{"compound": "bismuth palladium sulfide Bi2Pd3S6", "space_group": "C2/m", "method": "r²SCAN+rVV10", "volume [Å³ per atom]": 20.9}
{"compound": "Cu2MgGeSe4", "space_group": "Pmn21", "system": "light: sun, lifetime: 1, gap: HSE06, bands: semilocal", "method": "a photovoltaic cell's simulation (drift-diffusion, with HSE06's gap and AMSET on r²SCAN's bands)", "cell efficiency in sunlight [%]": 17.6, "open-circuit voltage in sunlight [V]": 0.74, "short-circuit current per watt in sunlight [mA/W]": 304, "fill factor in sunlight [%]": 78}
{"compound": "BeAl2O4 (beryllium aluminum oxide)", "space_group": "Fd-3m", "system": "(311) surface plane", "method": "r2SCAN meta-GGA", "remark": "may be polar", "surface energy [J/m²]": 2.00}
{"compound": "Cu2In2MnO6Zn", "space_group": "Pc", "method": "r²SCAN+U", "volume [Å³ per atom]": 13.3}
{"compound": "CuSiO3 (copper(II) metasilicate)", "space_group": "Pbcm", "method": "r²SCAN+U", "theoretical least direct gap [eV]": 2.47, "experiment": "CuSiO3 (dehydrated dioptase, R-3): band gap = 3.52 eV (powder, 300 K, UV-VIS reflectance)"}
{"compound": "BrF5Nb2O2", "space_group": "P-1", "method": "rev-vdW-DF2", "theoretical excess of a free layer's least direct gap over its band gap [eV]": 0.06, "depth of a free layer's highest filled level below the vacuum's [eV]": 8.26, "step in the vacuum level across a free layer [eV]": 0.23, "theoretical excess of a free layer's band gap over the crystal's [eV]": 0.35, "net moment of a free layer [μB per nm²]": 0}
{"compound": "gold iridium oxide AuIrO4", "space_group": "P2/m", "method": "the learned potential PET-MAD, at its own relaxed structure and not DFT's", "volume in a learned potential, at its own relaxed structure [Å³ per atom]": 12.88, "formation energy in a learned potential, at its own relaxed structures [eV per atom]": -0.421, "energy above rivals in a learned potential, at its own relaxed structures [meV per atom]": 111}
{"compound": "nickel scandium selenide NiScSe", "space_group": "Immm", "method": "r²SCAN+rVV10", "remark": "the magnetic order is undecided", "largest atomic moment [μB]": 0.92, "magnetisation [T]": 0.05, "size of the spin polarisation at Fermi level [%]": 48}
{"compound": "copper niobium telluride Cu3NbTe4", "space_group": "P3m1", "method": "r²SCAN+rVV10", "mass that the first step takes up as O2 [%]": 5.0}
{"compound": "La3O4", "space_group": "R-3m", "method": "r2SCAN meta-GGA", "formation energy [eV per atom]": -3.44}
{"compound": "Ge3In2Sb2", "space_group": "Pmn21", "method": "r²SCAN+rVV10", "net magnetic moment [μB per atom]": 0.00}
{"compound": "copper vanadium sulfide Cu3VS3", "space_group": "R3c", "method": "r²SCAN+rVV10", "net magnetic moment [μB per atom]": 0.29}
{"compound": "nickel aluminum oxide Ni2Al6O11", "space_group": "P-3", "method": "r²SCAN+U", "largest atomic moment [μB]": 1.64, "magnetisation [T]": 0.00, "lead of parallel spins over the best other order [meV per magnetic atom]": -66}
{"compound": "Ag2SeO3 (silver(I) selenite)", "space_group": "P21/c", "system": "(011) surface plane", "method": "r²SCAN+rVV10", "ionization potential [eV]": 5.41}
{"compound": "PbHf2O2", "space_group": "I4/mmm", "method": "r2SCAN meta-GGA", "theoretical band gap [eV]": 0.00}
{"compound": "Ca2PbTe3", "space_group": "I4/mmm", "method": "HSE06, with r²SCAN's spin-orbit correction", "theoretical band gap in the cell [eV]": 1.00}
{"compound": "titanium tungsten carbide Ti12W16C19", "space_group": "R3m", "system": "(10-17) surface plane", "method": "r2SCAN meta-GGA", "surface energy [J/m²]": 2.45}
{"compound": "LiY2O3", "space_group": "Cmmm", "method": "r2SCAN meta-GGA", "shear modulus [GPa]": 85, "Young's modulus [GPa]": 215}
{"compound": "vanadium palladium silicide VPdSi", "space_group": "Pnma", "method": "DFT (PBEsol)", "net magnetic moment [μB per atom]": 0.00}
{"compound": "AgCuO2", "space_group": "C2/m", "system": "double counting: following, bands: r2scan, kelvin: 600", "method": "r²SCAN+DMFT at 600 K, paramagnetic", "paramagnet's gap by DMFT [eV]": 0.0, "electronic heat capacity coefficient γ by DMFT, per formula unit [mJ/(mol K²)]": 6.6}
{"compound": "vanadium sulfide VS3", "space_group": "P21/m", "method": "r²SCAN+rVV10", "largest atomic moment [μB]": 1.07, "magnetisation [T]": 0.00, "lead of parallel spins over the best other order [meV per magnetic atom]": -36}
{"compound": "BiCu2InTe4", "space_group": "I-4", "method": "r²SCAN+rVV10", "density [g/cm³]": 6.32, "energy above competing phases [meV/atom]": 97, "cohesive energy [eV/atom]": 3.10}
{"compound": "lutetium manganese silicide LuMn4Si2", "space_group": "P42/mnm", "system": "(100) surface plane", "method": "r2SCAN meta-GGA", "work function [eV]": 3.66}
{"compound": "Cs-Li-In-Sn compound Cs3Li2InSn3", "space_group": "Pnma", "method": "HSE06 hybrid DFT", "theoretical band gap [eV]": 0.92}